Task: estimate the r²SCAN result for CsBrF2 (space group No. 58) (under biaxial strain of +1.5% in the (010) plane).
Answer: mean atomic volume 28.3 Å^3/atom

Q: What does PET-MAD-S 1.6+D3(BJ) (machine-learned potential) give for RbSiH2 (space group C2) (+2% biaxial strain in the (100) plane)?
A: The mean atomic volume is 25.0 Å^3/atom.

Q: What does r²SCAN+SOC give for TaWVC3 (space group R3)?
A: The mean atomic volume is 10.4 Å^3/atom.

Q: What does r²SCAN give for AlIn4As4Sb (space group No. 160)?
A: The mean atomic volume is 28.6 Å^3/atom.

In the lab, Sn2F3Cl (P212121) shows a volume of 20.39 Å³/atom (diffraction).
Q: What does r²SCAN give for Sn2F3Cl (space group Cmcm) (remark: doubtful: two programs disagree under PBEsol)?
A: The mean atomic volume is 21.1 Å^3/atom.

Q: What does GGA-PBEsol give for PtRbO6I (space group No. 149) (under biaxial strain of -0.8% in the (11-20) plane)?
A: The mean atomic volume is 16.4 Å^3/atom.

Q: What does vdW-DF3-opt1 give for Y2H2SeS3 (space group Pm) (+0.75% uniaxial strain along [010])?
A: The mean atomic volume is 21.4 Å^3/atom.

In the lab, MoTaN (P4/nmm) shows a volume of 12.34 Å³/atom (diffraction).
Task: estimate the r²SCAN+SOC result for MoTaN (space group No. 129).
Answer: mean atomic volume 12.3 Å^3/atom